Crystal	Symmetry	System	experiment	Functional	Remark	Result
Nb2GeC	P3m1	-	-	GGA-PBE	-	volume 17.4 Å³ per atom
Sn<sub>2</sub>CoPdAg<sub>4</sub>	Pm	-	-	PW91	-	mean density of states in a window of roughly ±0.2 eV centred on E<sub>F</sub> 0.568 states/eV per atom; spin polarization P close to the Fermi level -30.77 %; maximum spin magnetic moment on a single atom 1.134 μ_B
ordered Hf<sub>0.75</sub>Ti<sub>0.25</sub>B	Cmmm	-	-	MACE-MPA-0 (machine-learned potential)	-	formation energy -0.39 eV atom⁻¹
L12 MnZn3	Pm-3m	no spin	-	r²SCAN	doubtful: it includes the strain energy of another functional's geometry	energy difference ΔE with respect to the ferromagnetically initialised state 1185 meV per Mn atom
copper aluminum oxide	P4/mmm	-	CuAlO2 (delafossite, R-3m): highest zone-centre phonon 767 cm⁻¹ (powder, Raman spectroscopy)	DFT-LDA	without LO-TO splitting	top zone-centre optical mode 850 1/cm
Chevrel-phase Mo<sub>6</sub>BaS<sub>8</sub>	-	under biaxial strain of +0.8% in the (0001) plane	-	GGA-PBEsol	-	strain energy E<sub>s</sub> 0.932 meV atom⁻¹; average in-plane stress (tensile positive) 0.994 GPa
PbCl2-type ThS2	Pnma	-	-	HSE	-	calculated E<sub>g</sub>^dir 1.859 eV
lead chloride	Fm-3m	ε_[110] = +1.5%, uniaxial	unstrained PbCl2 (orthorhombic, Pnma): band gap 4.88 eV (298 K)	GW (G₀W₀@PBEsol)	-	calculated band-gap energy 4.48 eV